Calculated properties

Compound & Symmetry & System & measured & Theory & Remark & Result \\
\hline
WNbS$_{2}$Te$_{2}$ & P3m1 & [1$\bar{1}$00] axis strained uniaxially by +2.4% & - & PBEsol & - & calculated electronic band gap 0.0 eV \\
AlNO$_{4}$ & I$\bar{4}$ & - & - & r2SCAN & doubtful: it includes the strain energy of another functional's geometry & E$_{f}$ -1.1 eV per atom \\
Mg2CaHgS4 & R3m & - & - & PBE & - & volume 20 Å^3/atom \\
VHfTaC3 & P-3m1 & P-3m1 order with 0% unlike pairs & - & PBEsol & - & electronic DOS in a window of about ±0.4 eV centered on the Fermi energy 0.319 states/eV per atom \\
body-centered cubic aluminium & - & - & Al (Fm-3m): volume = 16.41 Å³/atom (diffraction) & LDA & - & volume 16 Å^3/atom \\
PbSi5C2Ge4 & Cm & - & - & PET-OMat-S (machine-learned potential) & - & volume 19 Å^3/atom \\
Al$_{2}$GaAs$_{3}$ & P$\bar{3}$m1 & - & - & PET-OMat-S (machine-learned potential) & - & volume 19 Å^3/atom \\
NiPdPtFe & Pmmm & (010) biaxial strain, ε = -4.5% & - & SevenNet-l3i5 (machine-learned potential) & - & ΔE vs. the undeformed cell 38.04 meV per atom; direction-averaged in-plane stress σ$_{ip}$ (positive for tension) -11.01 GPa \\
PAsO$_{4}$ & Pnma & (001) biaxial strain, ε = -1.6% & - & rev-vdW-DF2 & - & orientationally averaged effective hole mass (harmonic average) 2.513 m_e \\
tetragonal tungsten silicide & - & (001) biaxial strain, ε = -2.4% & unstrained WSi2 (MoSi2 type, I4/mmm): a = 3.218, c = 7.896 Å; unstrained WSi2 (tetragonal MoSi2 type, I4/mmm): density = 9.88 g/cm³ & PBEsol & - & lattice parameter a 3.127 Å; unit cell dimension c 7.896 Å; mass per unit volume 10.32 g cm⁻³; ⟨d$_{NN}$⟩ 2.571 Å; shortest W–neighbor distance in the first coordination shell 2.571 Å; maximum distance from W to its first-shell neighbors 2.636 Å \\
In2O2ClBr & Pmm2 & +1.5% shear strain between [100] and [001] & - & PBE0@PBE & - & calculated lowest direct bandgap 3.999 eV \\
FeHf2O5 & Cmcm & - & - & r2SCAN & - & magnetic moment per atom 0.5 μB/atom \\
ordered In$_{0.5}$Al$_{0.5}$Sb & Pmn2$_{1}$ & (100) biaxial strain, ε = -0.75% & - & SevenNet-l3i5 (machine-learned potential) & - & ΔE vs. the undeformed cell 0.753 meV per atom; direction-averaged in-plane stress σ$_{ip}$ (positive for tension) -0.484 GPa \\
NbTa$_{5}$N$_{6}$ & Imm2 & - & - & PBE & - & electronic DOS in a window of about ±0.4 eV centered on the Fermi energy 0.119 states/eV per atom \\
neodymium oxyselenide & P$\bar{3}$m1 & - & - & r2SCAN & - & maximum atom-resolved spin moment 2.678 μB \\
PtNa$_{2}$I$_{6}$ & Fm$\bar{3}$m & - & - & HSE06@PBE & - & calculated lowest direct bandgap 0.925 eV \\
Nb3V3S8 & Pm & +1.2% biaxial strain in the (100) plane & - & WC & - & electronic DOS in a window of about ±0.4 eV centered on the Fermi energy 0.495 states/eV per atom \\
Zr$_{5}$CN$_{4}$ & C2/m & ε$_{biax}$ = +3% in the (001) plane, all other strains zero & - & PBE & - & electronic DOS in a window of about ±0.2 eV centered on the Fermi energy 0.319 states/eV per atom; ΔE vs. the undeformed cell 37.62 meV per atom; direction-averaged in-plane stress σ$_{ip}$ (positive for tension) 14.89 GPa \\
ordered CdTe$_{0.5}$Se$_{0.5}$ & P4mm & - & - & PBE & - & electronic DOS in a window of about ±0.4 eV centered on the Fermi energy 0.191 states/eV per atom \\
Cu$_{3}$Ag$_{2}$Pt & P4mm & - & - & PET-OMat-S (machine-learned potential) & - & lowest ω$_{opt}$(Γ) (< 0 if imaginary) 68.60 cm-1 \\
ZnHgCd$_{4}$Te$_{6}$ & Cm & at p = 4 GPa & - & Stillinger-Weber (force field) & - & volume 30 Å^3/atom \\
ordered In$_{0.5}$Ga$_{0.5}$P$_{0.5}$As$_{0.5}$ & Cm & - & - & PBE & - & lattice parameter a 13.69 Å; b 4.126 Å; unit cell dimension c 7.181 Å; mass per unit volume 4.826 g cm⁻³; ⟨d$_{NN}$⟩ 2.472 Å; cell angle beta (conventional cell) 99.81 deg \\
Hf$_{2}$PbBaO$_{6}$ & P4/mmm & at p = 5 GPa & - & HSE06@PBE & - & calculated electronic band gap 5.0 eV \\
Cd2PCl & R-3m & - & - & PBE & - & volume 23 Å^3/atom \\